Relaxed structures from a DFT study of W on Be's site in BeO (P63mc)

They can include metastable forms and reference structures, such as a clean host or a free molecule. Learned potentials proposed many of the starting structures, and made any amorphous part.

A periodic cell (Be51O52W, charge +4), relaxed in r2SCAN with forces of up to 0.39 eV/Å left:
104
Lattice="6.7271 6.991 0 -2.6908 9.3213 0 4.0363 2.3303 8.741" pbc="T T T"
Be 0.017 6.204 0.01
Be 2.688 6.238 0.008
Be 1.324 8.531 0.01
Be 2.701 10.889 0.008
Be 1.356 13.187 0.009
Be 4.018 13.204 0.007
Be 1.5 4.027 0.063
Be 5.321 6.018 0.062
Be -1.3 8.335 0.066
Be 3.831 8.609 0.065
Be 0.202 10.917 0.064
Be 5.24 11.027 0.066
O 6.727 8.545 1.581
O 1.352 3.892 1.66
O 4.029 3.873 1.687
O 0.002 6.211 1.653
O 2.691 6.222 1.657
O 5.366 6.205 1.661
O -1.342 8.53 1.657
O 1.339 8.543 1.653
O 4.023 8.548 1.657
O 0.013 10.868 1.661
O 2.705 10.873 1.655
O 5.378 10.892 1.657
O 4.032 13.215 1.653
Be 2.679 3.093 2.195
Be 4.003 5.44 2.179
Be 1.346 5.478 2.205
Be 0.026 7.742 2.216
Be 2.654 7.767 2.212
Be 1.385 10.075 2.204
Be 4.032 10.106 2.224
Be 2.718 12.412 2.167
Be 5.381 12.468 2.21
Be 4.038 14.745 2.217
Be 5.221 7.686 2.265
Be -1.195 9.998 2.264
Be 6.72 10.28 2.265
O 1.342 5.443 3.832
O 0.001 7.766 3.844
O 2.689 7.77 3.839
O 5.382 7.766 3.826
O 8.075 7.763 3.827
O 1.347 10.09 3.832
O 4.038 10.094 3.841
O 6.725 10.102 3.826
O 5.384 12.43 3.838
O 4.042 14.76 3.835
O 2.691 3.106 3.863
O 4.036 5.434 3.861
O 2.691 12.426 3.862
Be 4.041 3.88 4.032
Be 2.657 6.237 4.349
Be 2.69 10.835 4.346
Be 4.07 13.219 4.346
Be 1.321 3.913 4.356
Be 5.418 6.22 4.355
Be 1.34 8.537 4.38
Be 4.025 8.549 4.386
Be 6.728 8.548 4.372
Be 0.011 10.839 4.356
Be 5.364 10.884 4.385
Be 6.723 13.212 4.38
Be 5.39 15.519 4.387
O 2.68 6.227 6.008
O 5.399 6.22 6.006
O 4.039 8.537 6.024
O 6.732 8.55 6.013
O 9.411 8.529 6.007
O 1.34 8.551 6.03
O 2.687 10.857 6.007
O 5.374 10.876 6.024
O 8.057 10.886 6.005
O 4.052 13.21 6.009
O 6.734 13.207 6.03
O 5.378 15.529 6.029
Be 2.589 3.051 6.313
Be 4.037 5.55 6.305
Be 2.786 12.371 6.296
O 4.035 3.884 6.362
Be 8.049 7.743 6.545
Be 2.681 7.799 6.547
Be 5.391 7.794 6.545
Be 1.34 10.08 6.536
Be 4.051 10.077 6.547
Be 6.698 10.095 6.544
Be 5.413 12.42 6.547
Be 8.06 12.444 6.536
Be 4.055 14.76 6.538
Be 6.729 14.758 6.551
O 6.712 5.413 8.226
O 4.044 5.66 8.213
O 8.045 7.729 8.216
O 2.672 7.808 8.211
O 5.404 7.792 8.205
O 9.223 9.987 8.21
O 4.046 10.067 8.205
O 6.694 10.101 8.204
O 2.882 12.32 8.217
O 5.427 12.423 8.212
O 8.105 12.421 8.219
O 6.725 14.759 8.222
O 8.06 17.119 8.22
W 4.036 3.878 8.497

A periodic cell (Be51O52W, charge +2, atomic moments summing to 1.9 μB), relaxed in r2SCAN with forces of up to 0.33 eV/Å left:
104
Lattice="6.7271 6.991 0 -2.6908 9.3213 0 4.0363 2.3303 8.741" pbc="T T T"
Be 1.434 4 0.039
Be 5.302 6.081 0.039
Be 0.013 6.21 0.005
Be 2.687 6.228 0.008
Be -1.288 8.409 0.036
Be 1.333 8.533 0.005
Be 3.889 8.562 0.036
Be 0.153 10.874 0.04
Be 2.718 10.885 0.011
Be 5.307 11.007 0.036
Be 1.339 13.176 0.011
Be 4.014 13.223 0.011
O 0.001 6.213 1.65
O -1.344 8.54 1.648
O 1.341 8.544 1.65
O 4.031 8.546 1.649
O 5.385 10.885 1.648
O 1.351 3.885 1.656
O 4.03 3.875 1.665
O 2.694 6.216 1.658
O 5.369 6.209 1.657
O 6.726 8.544 1.739
O 0.006 10.87 1.657
O 2.702 10.877 1.657
O 4.029 13.212 1.656
Be 2.694 3.103 2.203
Be 4.019 5.428 2.2
Be 1.344 5.455 2.196
Be 5.333 7.745 2.234
Be 0.012 7.758 2.201
Be 2.676 7.767 2.199
Be -1.304 10.067 2.234
Be 1.363 10.085 2.195
Be 4.038 10.102 2.2
Be 6.725 10.15 2.233
Be 2.693 12.427 2.191
Be 5.384 12.446 2.197
Be 4.035 14.755 2.198
O 1.343 5.441 3.829
O 0 7.766 3.838
O 2.689 7.772 3.833
O 5.376 7.765 3.844
O 8.076 7.76 3.844
O 1.347 10.093 3.829
O 4.041 10.095 3.832
O 6.725 10.105 3.844
O 5.384 12.429 3.832
O 4.04 14.761 3.829
O 2.696 3.108 3.866
O 4.035 5.426 3.866
O 2.684 12.431 3.864
Be 4.037 3.881 4.308
Be 2.692 10.85 4.35
Be 1.328 3.901 4.359
Be 2.671 6.23 4.352
Be 5.402 6.219 4.359
Be 1.341 8.542 4.37
Be 4.031 8.545 4.375
Be 6.728 8.547 4.374
Be 0.004 10.851 4.359
Be 5.374 10.88 4.374
Be 4.057 13.214 4.35
Be 6.727 13.209 4.37
Be 5.386 15.525 4.377
O 2.674 6.239 5.998
O 5.406 6.229 6.001
O 4.038 8.536 6.021
O 9.406 8.518 6.001
O 1.336 8.554 6.022
O 6.733 8.552 6.02
O 2.693 10.846 5.997
O 5.37 10.878 6.021
O 8.047 10.889 6.001
O 4.065 13.208 5.998
O 6.739 13.209 6.022
O 5.378 15.522 6.026
O 4.036 3.883 6.225
Be 4.037 5.578 6.439
Be 9.294 10.029 6.44
Be 2.813 12.356 6.437
Be 8.053 7.738 6.548
Be 2.675 7.8 6.547
Be 5.396 7.79 6.547
Be 1.338 10.092 6.539
Be 4.048 10.075 6.546
Be 6.699 10.1 6.546
Be 5.416 12.426 6.547
Be 8.071 12.44 6.539
Be 4.046 14.753 6.541
Be 6.728 14.758 6.553
O 4.04 5.741 8.139
O 9.15 9.945 8.14
O 2.954 12.278 8.139
O 6.7 5.402 8.216
O 8.034 7.71 8.21
O 2.66 7.828 8.207
O 5.406 7.803 8.205
O 4.055 10.059 8.202
O 6.682 10.098 8.203
O 5.45 12.423 8.208
O 8.116 12.419 8.212
O 6.726 14.759 8.215
O 8.057 17.131 8.214
W 4.029 3.877 8.481

A periodic cell (Be51O52W), relaxed in r2SCAN with forces of up to 0.30 eV/Å left:
104
Lattice="6.7271 6.991 0 -2.6908 9.3213 0 4.0363 2.3303 8.741" pbc="T T T"
Be 1.392 3.984 0.035
Be 5.294 6.122 0.037
Be 0.012 6.206 0.004
Be 2.69 6.229 0.004
Be -1.281 8.456 0.035
Be 1.332 8.537 0.005
Be 3.924 8.532 0.035
Be 0.121 10.846 0.036
Be 2.734 10.877 0.01
Be 5.346 10.992 0.035
Be 1.326 13.166 0.01
Be 4.013 13.241 0.01
O 1.354 3.893 1.663
O 4.031 3.873 1.661
O 0.002 6.212 1.657
O 2.693 6.219 1.659
O 5.367 6.203 1.665
O -1.34 8.532 1.662
O 1.339 8.544 1.658
O 4.022 8.547 1.662
O 0.016 10.869 1.664
O 2.702 10.877 1.658
O 5.379 10.892 1.662
O 4.03 13.214 1.658
O 6.727 8.545 1.764
Be 2.689 3.101 2.197
Be 1.345 5.444 2.196
Be 4.026 5.43 2.201
Be 0.005 7.764 2.203
Be 2.684 7.768 2.199
Be 5.385 7.773 2.193
Be -1.352 10.098 2.193
Be 1.356 10.091 2.196
Be 4.044 10.099 2.194
Be 6.726 10.093 2.193
Be 2.691 12.428 2.193
Be 5.383 12.439 2.198
Be 4.033 14.763 2.192
O 2.687 3.102 3.842
O 1.345 5.443 3.832
O 4.031 5.433 3.844
O 0.002 7.765 3.846
O 2.686 7.774 3.839
O 5.371 7.764 3.846
O 8.077 7.756 3.846
O 1.349 10.093 3.832
O 4.043 10.096 3.835
O 6.724 10.108 3.845
O 2.693 12.427 3.839
O 5.387 12.432 3.837
O 4.038 14.761 3.831
Be 1.335 3.89 4.362
Be 4.034 3.879 4.372
Be 2.683 6.222 4.363
Be 5.386 6.217 4.363
Be 1.342 8.547 4.378
Be 4.036 8.541 4.374
Be 6.727 8.545 4.362
Be -0.003 10.861 4.363
Be 2.693 10.864 4.359
Be 5.382 10.878 4.373
Be 4.045 13.21 4.36
Be 6.732 13.206 4.377
Be 5.381 15.532 4.377
O 4.036 3.88 6.018
O 2.674 6.239 5.996
O 5.403 6.228 5.998
O 4.037 8.537 6.023
O 9.405 8.516 5.997
O 1.335 8.557 6.026
O 6.731 8.551 6.02
O 2.694 10.847 5.995
O 5.371 10.878 6.022
O 8.047 10.887 5.996
O 4.066 13.207 5.994
O 6.743 13.208 6.025
O 5.374 15.519 6.026
Be 4.037 5.532 6.524
Be 9.332 10.049 6.522
Be 2.774 12.38 6.519
Be 8.059 7.744 6.553
Be 2.676 7.789 6.556
Be 5.393 7.779 6.552
Be 1.338 10.117 6.551
Be 4.039 10.082 6.555
Be 6.711 10.102 6.552
Be 5.408 12.43 6.554
Be 8.092 12.425 6.552
Be 4.024 14.742 6.552
Be 6.726 14.759 6.557
O 4.038 5.853 8.136
O 9.052 9.886 8.134
O 3.052 12.223 8.131
O 6.698 5.397 8.217
O 8.026 7.688 8.212
O 2.646 7.844 8.211
O 5.418 7.817 8.207
O 4.06 10.041 8.208
O 6.664 10.104 8.207
O 5.473 12.428 8.211
O 8.121 12.418 8.215
O 6.728 14.759 8.214
O 8.055 17.136 8.216
W 4.037 3.883 8.333

A periodic cell (Be51O52W, atomic moments summing to 1.8 μB), relaxed in r2SCAN with forces of up to 0.29 eV/Å left:
104
Lattice="6.7271 6.991 0 -2.6908 9.3213 0 4.0363 2.3303 8.741" pbc="T T T"
Be 1.437 3.978 0.027
Be 5.31 6.087 0.026
Be 0.015 6.22 0
Be 2.7 6.234 0.001
Be -1.329 8.538 0.015
Be 3.887 8.536 0.027
Be 1.301 8.553 0.004
Be 0.111 10.881 0.026
Be 2.744 10.878 0.01
Be 5.412 10.949 0.022
Be 1.349 13.157 0.012
Be 4.037 13.216 0.007
O 1.37 3.897 1.669
O 4.043 3.872 1.67
O 0.006 6.217 1.654
O 2.702 6.221 1.66
O 5.365 6.2 1.662
O -1.343 8.544 1.656
O 1.336 8.549 1.657
O 4.017 8.545 1.655
O 0.018 10.88 1.668
O 2.711 10.878 1.66
O 5.391 10.892 1.658
O 4.037 13.211 1.659
O 6.722 8.557 1.781
Be 2.699 3.104 2.205
Be 4.029 5.426 2.205
Be 1.351 5.45 2.19
Be -0.001 7.77 2.191
Be 2.679 7.769 2.198
Be 5.374 7.768 2.205
Be -1.347 10.098 2.188
Be 1.358 10.097 2.19
Be 4.051 10.101 2.191
Be 6.731 10.111 2.199
Be 2.699 12.429 2.2
Be 5.389 12.441 2.192
Be 4.038 14.766 2.186
O 1.348 5.448 3.83
O 0.003 7.767 3.838
O 2.691 7.77 3.839
O 5.37 7.764 3.849
O 8.076 7.757 3.84
O 1.355 10.092 3.829
O 4.042 10.097 3.836
O 6.721 10.111 3.846
O 5.387 12.433 3.835
O 4.04 14.761 3.826
O 2.692 3.106 3.86
O 4.035 5.426 3.86
O 2.688 12.431 3.857
Be 1.326 3.899 4.35
Be 0 10.848 4.347
Be 4.033 3.879 4.391
Be 2.687 6.222 4.367
Be 5.394 6.217 4.365
Be 1.345 8.543 4.372
Be 4.036 8.544 4.378
Be 6.729 8.547 4.362
Be 2.694 10.866 4.366
Be 5.377 10.882 4.375
Be 4.048 13.214 4.362
Be 6.731 13.21 4.374
Be 5.385 15.531 4.369
O 2.685 6.235 6.006
O 5.415 6.229 5.995
O 1.345 8.546 6.018
O 4.041 8.541 6.026
O 6.735 8.552 6.019
O 2.688 10.855 6.006
O 5.36 10.883 6.022
O 8.023 10.891 5.979
O 4.065 13.215 5.994
O 6.745 13.207 6.022
O 5.387 15.517 6.016
O 6.711 17.816 5.976
O 4.018 3.874 6.106
Be 4.046 5.552 6.534
Be 9.264 10.011 6.45
Be 1.338 10.098 6.55
Be 2.783 12.379 6.541
Be 8.057 7.731 6.557
Be 2.686 7.788 6.562
Be 5.398 7.782 6.562
Be 4.031 10.088 6.566
Be 6.688 10.104 6.554
Be 5.406 12.435 6.562
Be 8.091 12.427 6.552
Be 4.047 14.752 6.554
Be 6.736 14.755 6.557
O 4.142 5.806 8.143
O 8.97 9.823 8.074
O 3.029 12.327 8.143
O 6.746 5.421 8.211
O 8.026 7.661 8.212
O 2.672 7.817 8.21
O 5.429 7.834 8.211
O 4.028 10.069 8.21
O 6.628 10.115 8.207
O 5.476 12.438 8.214
O 8.134 12.41 8.21
O 6.748 14.748 8.213
O 8.054 17.089 8.2
W 3.847 3.823 8.396

A periodic cell (Be51O52W, charge -2), relaxed in r2SCAN with forces of up to 0.27 eV/Å left:
104
Lattice="6.7271 6.991 0 -2.6908 9.3213 0 4.0363 2.3303 8.741" pbc="T T T"
Be 5.646 6.482 0.121
Be -1.59 8.794 0.112
W 0.008 1.544 0.497
O 4.017 3.854 1.639
O 0.013 6.184 1.641
O 2.685 6.212 1.639
O 1.34 8.527 1.645
O 2.717 10.87 1.641
O 4.027 13.193 1.643
O 1.348 3.894 1.651
O 5.33 6.107 1.743
O -1.298 8.422 1.746
O 3.966 8.544 1.659
O 0.084 10.857 1.667
O 5.384 10.897 1.651
Be 2.689 3.076 2.17
Be 1.359 5.446 2.156
Be 4.002 5.391 2.174
Be 0.028 7.717 2.188
Be 5.28 7.689 2.185
Be 2.665 7.762 2.171
Be -1.239 10.002 2.174
Be 1.386 10.077 2.168
Be 4.046 10.087 2.175
Be 2.685 12.42 2.157
Be 5.373 12.447 2.162
Be 4.032 14.733 2.214
O 6.72 8.658 2.339
Be 6.723 10.267 2.344
O 2.675 3.094 3.821
O 4.004 5.414 3.831
O 1.35 5.456 3.809
O 2.677 7.771 3.827
O 1.372 10.079 3.813
O 4.053 10.099 3.826
O 2.689 12.422 3.807
O 5.375 12.449 3.816
O 4.034 14.755 3.846
O 0.024 7.741 3.851
O 5.292 7.717 3.897
O 8.15 7.701 3.886
O 6.716 10.241 3.953
Be 6.727 8.54 4.24
Be 4.024 3.874 4.335
Be 2.68 6.226 4.348
Be 2.698 10.855 4.342
Be 4.041 13.217 4.341
Be 1.353 3.928 4.384
Be 5.365 6.198 4.366
Be 1.347 8.537 4.372
Be 4.02 8.541 4.388
Be 0.017 10.844 4.361
Be 5.355 10.916 4.417
Be 6.73 13.203 4.369
Be 5.401 15.514 4.389
O 4.065 13.224 5.948
O 4.038 3.893 5.951
O 2.669 6.239 5.971
O 5.402 6.218 5.986
O 1.341 8.546 6.013
O 9.432 8.531 5.972
O 4.023 8.553 6.025
O 6.73 8.561 5.977
O 2.686 10.854 5.953
O 5.353 10.899 6.038
O 8.061 10.918 5.979
O 6.725 13.21 6.012
O 5.391 15.526 6.024
Be 2.713 12.422 6.436
Be 2.675 3.104 6.452
Be 4.035 5.463 6.478
Be 5.396 7.785 6.532
Be 6.722 10.104 6.535
Be 8.073 12.442 6.541
Be 4.041 14.759 6.536
Be 2.686 7.781 6.556
Be 8.075 7.785 6.571
Be 1.343 10.112 6.555
Be 4.012 10.113 6.602
Be 5.374 12.441 6.566
Be 6.726 14.766 6.559
O 4.028 5.645 8.027
O 9.239 10.061 7.969
O 2.873 12.379 7.951
O 6.732 5.44 8.176
O 8.021 7.739 8.18
O 2.668 7.802 8.198
O 5.391 7.791 8.185
O 4.065 10.079 8.202
O 6.707 10.114 8.184
O 5.413 12.443 8.201
O 8.069 12.457 8.179
O 6.727 14.765 8.201
O 8.066 17.08 8.176
Be 5.378 6.223 8.675
Be 6.752 8.548 8.699
Be 4.037 8.578 8.712
Be 5.356 10.867 8.714
Be 8.091 10.878 8.69
Be 3.996 13.206 8.703
Be 6.73 13.213 8.726
Be 9.423 13.225 8.689
Be 5.375 15.568 8.71
Be 8.063 15.572 8.724

A periodic cell (Be51O52W, charge -4, atomic moments summing to 1.6 μB), relaxed in r2SCAN with forces of up to 0.73 eV/Å left:
104
Lattice="6.7271 6.991 0 -2.6908 9.3213 0 4.0363 2.3303 8.741" pbc="T T T"
Be 1.295 3.549 0.076
Be 5.691 6.464 0.111
Be -1.649 8.844 0.134
Be -0.431 10.988 0.137
W 0.015 1.558 0.27
O 4.039 3.861 1.664
O 0.019 6.191 1.663
O 2.702 6.216 1.666
O 1.351 8.522 1.665
O 3.99 8.536 1.686
O 2.731 10.86 1.659
O 5.373 10.925 1.689
O 4.028 13.198 1.663
O 1.391 3.931 1.755
O 5.346 6.145 1.751
O -1.295 8.429 1.756
O 0.121 10.872 1.757
Be -1.355 10.094 1.935
Be 2.704 3.08 2.216
Be 4.022 5.404 2.174
Be 1.363 5.451 2.171
Be 0.024 7.735 2.187
Be 5.343 7.734 2.219
Be 2.681 7.761 2.174
Be 1.384 10.069 2.177
Be 4.068 10.084 2.184
Be 6.737 10.152 2.24
Be 2.694 12.411 2.164
Be 5.39 12.448 2.179
Be 4.049 14.752 2.213
O 6.673 8.58 2.26
O 4.015 5.408 3.846
O 1.347 5.462 3.83
O 2.684 7.765 3.835
O 1.379 10.06 3.832
O 4.059 10.083 3.838
O 2.696 12.411 3.822
O 5.386 12.442 3.832
O 4.037 14.75 3.845
O 2.693 3.096 3.865
O 0.024 7.744 3.861
O 5.301 7.718 3.931
O 6.723 10.191 3.936
O 8.117 7.722 3.951
Be 2.676 6.222 4.347
Be 6.743 8.529 4.283
Be 2.703 10.831 4.344
Be 4.058 13.215 4.346
Be 1.338 3.914 4.372
Be 4.03 3.866 4.36
Be 5.383 6.2 4.376
Be 1.35 8.526 4.381
Be 4.028 8.527 4.413
Be 0 10.822 4.358
Be 5.38 10.89 4.411
Be 6.73 13.205 4.384
Be 5.4 15.539 4.385
O 2.654 6.233 5.949
O 2.69 10.812 5.935
O 4.081 13.216 5.934
O 4.039 3.88 5.981
O 5.422 6.199 5.979
O 1.345 8.523 6.018
O 4.023 8.523 6.041
O 6.728 8.551 6.02
O 5.36 10.876 6.033
O 8.049 10.91 5.973
O 6.727 13.206 6.015
O 5.4 15.509 6.03
O 6.755 17.828 5.976
Be 2.755 12.382 6.41
Be 2.642 3.069 6.454
Be 4.035 5.49 6.454
Be 8.068 12.432 6.545
Be 2.689 7.761 6.587
Be 5.403 7.752 6.607
Be 8.077 7.764 6.593
Be 1.35 10.087 6.559
Be 4.025 10.089 6.625
Be 6.719 10.087 6.575
Be 5.372 12.42 6.62
Be 4.056 14.737 6.561
Be 6.725 14.751 6.575
O 3.987 5.765 7.943
O 9.116 9.959 7.945
O 2.993 12.247 7.868
O 6.782 5.424 8.164
O 8.012 7.693 8.192
O 2.655 7.798 8.219
O 5.402 7.793 8.211
O 4.111 10.026 8.197
O 6.707 10.09 8.214
O 5.502 12.373 8.192
O 8.072 12.449 8.172
O 6.735 14.743 8.214
O 8.066 17.03 8.164
Be 4.07 8.543 8.716
Be 6.738 8.51 8.704
Be 5.358 10.868 8.709
Be 8.093 10.872 8.711
Be 6.717 13.181 8.725
Be 9.427 13.179 8.725
Be 5.368 15.534 8.718
Be 8.07 15.551 8.734

A periodic cell (Be51O52W, charge -3, atomic moments summing to 0.8 μB), relaxed in r2SCAN with forces of up to 0.55 eV/Å left:
104
Lattice="6.7271 6.991 0 -2.6908 9.3213 0 4.0363 2.3303 8.741" pbc="T T T"
Be 1.295 3.669 0.05
Be 5.637 6.446 0.119
Be -1.663 8.829 0.148
Be -0.429 11.005 0.15
W 0.004 1.569 0.38
O 0.026 6.185 1.65
O 4.04 8.528 1.629
O 2.741 10.854 1.648
O 5.402 10.887 1.637
O 2.711 6.216 1.654
O 1.366 8.52 1.652
O 0.123 10.863 1.749
O 1.353 13.169 1.656
O 4.041 13.182 1.652
O 1.406 3.942 1.751
O 5.345 6.11 1.765
O -1.288 8.421 1.755
Be -1.29 10.05 2.083
Be 2.716 3.082 2.217
Be 4.018 5.383 2.186
Be 1.376 5.461 2.182
Be 0.038 7.723 2.186
Be 5.345 7.676 2.248
Be 2.699 7.759 2.159
Be 1.401 10.066 2.174
Be 4.076 10.078 2.164
Be 2.701 12.404 2.165
Be 5.399 12.434 2.164
Be 4.053 14.727 2.221
O 6.657 8.603 2.303
Be 6.776 10.189 2.275
O 4.013 5.4 3.848
O 1.353 5.464 3.835
O 2.698 7.769 3.822
O 1.386 10.062 3.829
O 4.071 10.075 3.818
O 2.701 12.407 3.82
O 5.388 12.431 3.817
O 2.692 3.089 3.861
O 0.03 7.741 3.856
O 5.303 7.699 3.929
O 8.133 7.713 3.897
O 6.73 10.2 3.936
O 4.044 14.743 3.853
Be 2.684 6.223 4.349
Be 6.74 8.529 4.279
Be 2.713 10.832 4.342
Be 1.348 3.918 4.38
Be 4.031 3.86 4.362
Be 5.378 6.181 4.389
Be 1.357 8.528 4.373
Be 4.034 8.526 4.408
Be 0.017 10.827 4.362
Be 5.38 10.892 4.408
Be 4.058 13.203 4.35
Be 6.732 13.201 4.379
Be 5.406 15.524 4.386
O 2.693 10.823 5.944
O 4.072 13.208 5.948
O 4.031 3.88 5.978
O 2.658 6.238 5.958
O 5.413 6.193 5.995
O 1.344 8.529 6.013
O 4.027 8.53 6.036
O 6.732 8.542 6.007
O 5.355 10.876 6.025
O 8.05 10.91 5.979
O 6.722 13.203 6.012
O 5.397 15.515 6.026
O 6.746 17.833 5.98
Be 2.73 12.395 6.419
Be 2.649 3.081 6.463
Be 4.028 5.474 6.47
Be 6.709 10.085 6.546
Be 8.065 12.436 6.538
Be 5.399 7.749 6.588
Be 2.688 7.774 6.564
Be 8.078 7.765 6.589
Be 1.35 10.093 6.557
Be 4.022 10.093 6.617
Be 5.37 12.42 6.611
Be 4.052 14.735 6.562
Be 6.724 14.75 6.566
O 2.874 12.314 7.912
O 3.968 5.709 7.983
O 9.157 10.009 7.974
O 6.756 5.432 8.176
O 8.026 7.714 8.198
O 2.655 7.809 8.202
O 5.394 7.764 8.214
O 4.089 10.045 8.196
O 6.696 10.081 8.191
O 5.474 12.379 8.189
O 8.076 12.443 8.177
O 6.732 14.746 8.207
O 8.055 17.052 8.172
Be 6.735 8.507 8.706
Be 4.065 8.558 8.711
Be 5.344 10.873 8.702
Be 8.025 10.856 8.658
Be 6.705 13.182 8.72
Be 9.406 13.253 8.675
Be 5.369 15.536 8.718
Be 8.061 15.562 8.729

A periodic cell (Be51O52W, charge -1, atomic moments summing to 0.8 μB), relaxed in r2SCAN with forces of up to 0.21 eV/Å left:
104
Lattice="6.7271 6.991 0 -2.6908 9.3213 0 4.0363 2.3303 8.741" pbc="T T T"
Be 5.336 6.124 0.006
Be -1.316 8.439 0.001
Be 1.323 13.159 0.006
Be 3.984 13.245 0.002
Be 1.432 4.04 0.074
Be 5.304 11.034 0.068
O -1.351 8.532 1.647
O 1.339 8.539 1.648
O 4.041 8.547 1.647
O -0.002 10.857 1.643
O 2.692 10.87 1.649
O 1.374 3.924 1.693
O 4.033 3.869 1.662
O 0.002 6.207 1.657
O 2.716 6.233 1.663
O 5.377 6.211 1.657
O 6.727 8.602 1.745
O 5.355 10.918 1.69
O 4.018 13.218 1.659
Be 2.686 3.093 2.192
Be 4.041 5.428 2.204
Be 1.364 5.465 2.206
Be -0.004 7.764 2.185
Be 2.7 7.779 2.184
Be 5.402 7.794 2.171
Be -1.374 10.113 2.164
Be 1.343 10.09 2.172
Be 4.041 10.095 2.186
Be 6.725 10.119 2.199
Be 2.688 12.42 2.19
Be 5.373 12.452 2.207
Be 4.027 14.768 2.188
O 2.683 3.083 3.825
O 1.353 5.45 3.84
O 8.065 7.743 3.83
O -0.003 7.763 3.834
O 2.697 7.77 3.831
O 5.372 7.761 3.841
O 1.342 10.079 3.81
O 4.043 10.087 3.827
O 2.702 12.403 3.824
O 5.389 12.433 3.842
O 4.028 14.749 3.83
O 4.036 5.416 3.857
O 6.725 10.122 3.854
Be 6.729 8.547 4.348
Be 4.037 3.838 4.398
Be 1.348 3.889 4.364
Be 2.699 6.216 4.381
Be 5.379 6.211 4.378
Be 1.342 8.536 4.363
Be 4.042 8.539 4.373
Be -0.011 10.842 4.351
Be 2.69 10.84 4.354
Be 5.379 10.874 4.376
Be 4.038 13.199 4.362
Be 6.733 13.204 4.382
Be 5.367 15.521 4.373
O 4.04 3.622 5.979
O 2.676 6.27 6.005
O 5.402 6.261 6.009
O 1.321 8.529 6.004
O 4.049 8.527 6.026
O 6.745 8.558 6.004
O 2.71 10.771 5.975
O 5.381 10.869 6.024
O 8.061 10.882 5.991
O 4.054 13.188 5.988
O 6.735 13.196 6.021
O 5.36 15.499 6.02
O 6.694 17.768 5.972
Be 9.349 10.006 6.489
Be 1.33 10.076 6.531
Be 2.758 12.326 6.491
Be 8.055 7.722 6.556
Be 2.667 7.805 6.566
Be 5.419 7.802 6.566
Be 4.05 10.066 6.561
Be 6.734 10.106 6.556
Be 5.395 12.423 6.559
Be 8.12 12.422 6.566
Be 3.985 14.726 6.565
Be 6.711 14.741 6.556
Be 4.034 5.693 6.688
O 9.154 9.834 8.091
O 2.952 12.149 8.091
W 4.038 4.111 8.241
O 6.7 5.41 8.22
O 8.04 7.676 8.215
O 2.604 7.893 8.213
O 5.479 7.878 8.215
O 4.074 10.026 8.21
O 6.715 10.136 8.206
O 5.427 12.424 8.208
O 8.088 12.456 8.213
O 6.707 14.748 8.214
O 8.046 17.089 8.192
O 4.042 6.089 8.26
Be 4.056 8.528 8.74
Be 6.779 8.596 8.74
Be 5.38 10.865 8.732
Be 8.092 10.866 8.734
Be 4.04 13.149 8.736
Be 6.732 13.198 8.738

A periodic cell (Be51O52W, charge -1, atomic moments summing to 2.5 μB), relaxed in r2SCAN with forces of up to 0.13 eV/Å left:
104
Lattice="6.7271 6.991 0 -2.6908 9.3213 0 4.0363 2.3303 8.741" pbc="T T T"
Be 1.383 3.918 0.031
Be 5.33 6.163 0.002
Be -1.304 8.435 0
Be 5.309 10.989 0.035
Be 1.346 13.187 0.004
Be 3.995 13.245 0.004
O -1.344 8.529 1.649
O 1.368 3.908 1.685
O 4.039 3.88 1.667
O 0.003 6.205 1.657
O 2.707 6.226 1.664
O 5.372 6.212 1.659
O 1.34 8.542 1.65
O 4.029 8.552 1.651
O 0.007 10.87 1.657
O 2.692 10.882 1.659
O 5.359 10.904 1.675
O 4.02 13.218 1.664
O 6.724 8.568 1.791
Be 2.692 3.103 2.192
Be 1.355 5.449 2.189
Be 4.035 5.433 2.202
Be 0.002 7.762 2.181
Be 2.694 7.774 2.183
Be 5.382 7.777 2.187
Be -1.353 10.1 2.179
Be 1.344 10.093 2.173
Be 4.039 10.098 2.184
Be 6.727 10.112 2.178
Be 2.685 12.43 2.198
Be 5.378 12.442 2.192
Be 4.029 14.769 2.185
O 1.347 5.448 3.834
O 0 7.762 3.83
O 2.692 7.768 3.834
O 5.373 7.761 3.847
O 8.074 7.754 3.835
O 1.347 10.084 3.817
O 4.043 10.086 3.831
O 6.722 10.115 3.849
O 5.384 12.432 3.835
O 4.035 14.762 3.829
O 2.692 3.1 3.851
O 4.036 5.423 3.86
O 2.69 12.42 3.851
Be 2.692 10.845 4.348
Be 1.334 3.893 4.36
Be 4.035 3.87 4.409
Be 2.689 6.216 4.374
Be 5.384 6.215 4.379
Be 1.343 8.537 4.363
Be 4.04 8.533 4.378
Be 6.729 8.549 4.361
Be -0.002 10.852 4.351
Be 5.38 10.876 4.372
Be 4.045 13.21 4.358
Be 6.729 13.206 4.371
Be 5.382 15.532 4.367
O 2.673 6.231 6.001
O 5.406 6.226 6.008
O 1.331 8.538 6.004
O 4.043 8.519 6.026
O 6.74 8.552 6.017
O 2.698 10.803 5.971
O 5.368 10.872 6.021
O 8.048 10.887 5.989
O 4.065 13.198 5.983
O 6.732 13.205 6.012
O 5.38 15.517 6.005
O 6.714 17.812 5.977
O 4.038 3.798 6.076
Be 9.321 10.014 6.514
Be 1.335 10.088 6.54
Be 2.794 12.325 6.494
Be 4.042 5.589 6.635
Be 8.062 7.735 6.559
Be 2.67 7.783 6.572
Be 5.409 7.774 6.578
Be 4.045 10.058 6.565
Be 6.715 10.105 6.562
Be 5.401 12.427 6.564
Be 8.084 12.431 6.554
Be 4.03 14.743 6.558
Be 6.721 14.753 6.554
O 9.062 9.869 8.088
O 3.05 12.125 8.07
O 6.783 5.446 8.187
O 3.99 6.039 8.172
O 8.049 7.698 8.209
O 5.465 7.832 8.213
O 2.605 7.884 8.211
O 4.073 10.005 8.208
O 6.676 10.125 8.205
O 5.441 12.436 8.207
O 8.056 12.463 8.195
O 6.724 14.765 8.207
O 8.046 17.102 8.191
W 4.105 3.992 8.365
Be 4.059 8.502 8.735
Be 6.753 8.573 8.739
Be 5.366 10.871 8.731
Be 8.038 10.885 8.73
Be 4.045 13.202 8.731
Be 6.729 13.215 8.739
